Computed values

CaAl2O4 in P21/c was studied in HSE06 hybrid DFT, where its calculated minimum direct band gap equals 6.30 eV.
Within HSE06 hybrid DFT, rhombohedral ordered Mg₀.₂₅Cd₀.₇₅Te₂ in R-3, #148 is found to have a calculated minimum direct band gap of 1.42 eV.
marcasite FeTe₂ in Pnnm, #58 was studied in HSE06 hybrid DFT, where its calculated minimum direct band gap equals 1.47 eV.
Within HSE06 hybrid DFT, orthorhombic PbZn₂Pt₂O₈ in Pnnm, #58 is found to have a calculated minimum direct band gap of 2.00 eV.
Within HSE06 hybrid DFT, trigonal ZnSb₂O₆ in P-31m, #162 is found to have a calculated minimum direct band gap of 3.60 eV and a calculated band-gap energy (incl. SOC) of 3.47 eV. Experimentally, ZnSb2O6 (P42/mnm) has an optical gap of 3.38 eV (the weak onset of a forbidden direct transition, at an unstated temperature, from a Tauc plot, on a single crystal). Experimentally, ZnSb2O6 (tri-rutile, P42/mnm) has a band gap of 3.38 eV (single crystal, optical absorption).
Within HSE06 hybrid DFT, cubic SiS₂ in I-43m, #217 is found to have a calculated minimum direct band gap of 4.49 eV.
tetragonal Li₂O₂ in P4₂/mnm, #136 was studied in HSE06 hybrid DFT, where its calculated minimum direct band gap equals 5.82 eV. Experimentally, Li2O2 (P63/mmc) has an optical gap of 3.0 eV (powder, 295 K, UV/Vis diffuse reflectance).
tetragonal SiO₂ in I-42d, #122 was studied in HSE06 hybrid DFT, where its calculated minimum direct band gap equals 7.47 eV. In experiments on SiO2 (P42/mnm), the optical gap is 8.75 eV (single crystal, 290 K, optical absorption threshold).